Simulation summary

C2H7ClN4O5 [P21/c] by DD-RSH-CAM → calculated minimum direct band gap 9.537 eV
α-cristobalite germanium dioxide by HSE06@PBE → calculated minimum direct band gap 5.303 eV; vs experiment: GeO2 (rutile, P42/mnm): band gap = 4.6 eV (single crystal, spectroscopic ellipsometry)
C10F8 [P21/c] by r2SCAN+D3(BJ) → calculated minimum direct band gap 3.259 eV
InAl5PSb5 [P3m1] by hybrid DFT (HSE06) → calculated minimum direct band gap 0.393 eV
NaF5 [I41/amd], at 20 GPa by GW (G0W0 from r2SCAN) → calculated minimum direct band gap 2.029 eV, median photon energy of the optical transitions 2.351 eV
wurtzite aluminum antimonide by DFT-LDA → calculated minimum direct band gap 1.012 eV; vs experiment: AlSb (zincblende, F-43m): smallest direct gap = 2.39 eV (0 K)
carbon dioxide phase III, +1.5% biaxial strain in the (010) plane by r2SCAN+D4 → calculated minimum direct band gap 7.802 eV
corundum-type indium oxide, -4.5% uniaxial strain along [1-100] by DSH → calculated minimum direct band gap 3.512 eV; vs experiment: unstrained In2O3 (Ia-3): band gap = 2.7 eV
scandium fluoride [Pm-3m], -3% uniaxial strain along [110], other dimensions held by hybrid DFT (HSE06) → calculated minimum direct band gap 9.412 eV
In2Al5GaTe4S4 [Cm], +3.6% biaxial strain in the (100) plane by B3LYP → calculated minimum direct band gap 1.316 eV
CuSiPS [R3m], on the lattice of CuSiAsS by DFT (r2SCAN) → calculated minimum direct band gap 0.704 eV
BaAlBO3F2 [P63/m] by RS-DDH → calculated minimum direct band gap 10.14 eV; vs experiment: BaAlBO3F2 (P-62c): optical gap = 7.52 eV (UV absorption edge)
Ge2Bi2S5, sheet by HSE12s → calculated minimum direct band gap 1.146 eV
KZnAs [P63/mmc], on the lattice of RbZnAs by r2SCANh → calculated minimum direct band gap 0.944 eV
dimorphite (tetraarsenic trisulfide), at 1.5 GPa by HSE06+D3 → calculated minimum direct band gap 2.578 eV
SnPb2TeO4Br2 [Amm2], -2.4% biaxial strain in the (100) plane by hybrid DFT (HSE06) → calculated minimum direct band gap 2.447 eV, orientationally averaged effective hole mass (harmonic average) 0.992 m_e, strain energy 7.236 meV per atom, average in-plane normal stress (+ tensile, − compressive) -2.492 GPa